When a 2D form of Bi2Sb2S3Te3 in #12 (1 layer) is calculated with HSE06@PBE, the calculated direct gap E_g,dir is 1.679 eV.
We ran DFT (LDA) on a 2D form of WSSe in #8 (3 layers) and found that its calculated direct gap E_g,dir is 1.377 eV. Experimentally, WSSe (alloy, P63/mmc) has an optical gap of 1.77 eV (1 layer, micro-photoluminescence peak).
When a (001) film of TiO2 (about 9 Å thick) is calculated with DFT-HSE06, the calculated direct gap E_g,dir is 4.335 eV.
When the PaYO4 (110) surface in #141 (3.8 Å film) is calculated with r2SCAN0, the calculated direct gap E_g,dir is 5.894 eV.
We ran DFT-HSE06 on a thin (001)-oriented layer of KI (potassium iodide) (about 10 Å thick, with Cs for the outermost K) and found that its calculated direct gap E_g,dir is 4.527 eV.
When the antifluorite lithia (110) surface (13.1 Å film) is calculated with HSE06@PBE, the calculated direct gap E_g,dir is 4.860 eV.
When Al2Ga3As5 in #44 is calculated with SCAN, the calculated direct gap E_g,dir is 1.057 eV. Experiment gives Al0.40Ga0.60As (alloy, F-43m) a band gap of 1.92 eV (film, 296 K, band-edge photoluminescence peak energy, composition by AES).
When the (0001) surface of α-quartz BeF2 in P3121 (7.0 Å film) is calculated with PBE+D3, the calculated direct gap E_g,dir is 7.253 eV.
When the ZnPbPF (100) surface in #129 (7.9 Å film) is calculated with HSE06@PBE, the calculated direct gap E_g,dir is 1.937 eV.
We ran DFT (LDA) on the β-trisilicon tetranitride (0001) surface (5.9 Å film) and found that its calculated direct gap E_g,dir is 2.199 eV. In the lab, bulk Si3N4 (c (cubic), Fd-3m) shows a band gap of 4.8 eV.
When a 2D form of 1T-SnSSe (2 layers) is calculated with PBE+D3(BJ), the calculated direct gap E_g,dir is 1.183 eV.
When the alpha-gallia (0001) surface (6.8 Å film) is calculated with HSE06@PBE, the calculated direct gap E_g,dir is 4.564 eV. In experiments on bulk Ga2O3 (α (corundum), R-3c), the smallest direct gap is 5.3 eV.
We ran DFT-r2SCAN on the wurtzite aluminium phosphide (10-10) surface (13.4 Å film) and found that its calculated direct gap E_g,dir is 2.313 eV. In experiments on bulk AlP (F-43m), the smallest direct gap is 3.62 eV.
When a 2D form of Ge5SiAsP5 in #8 (3 layers) is calculated with PBEsol+D3(BJ), the calculated direct gap E_g,dir is 0.797 eV.
When a thin (0001)-oriented layer of AlGaO3 (about 9 Å thick, with Y for the outermost Ga) is calculated with BLYP, the calculated direct gap E_g,dir is 1.234 eV.
We ran HSE06@PBE on the AlBN2 (11-20) surface in #160 (8.5 Å film) and found that its calculated direct gap E_g,dir is 3.886 eV.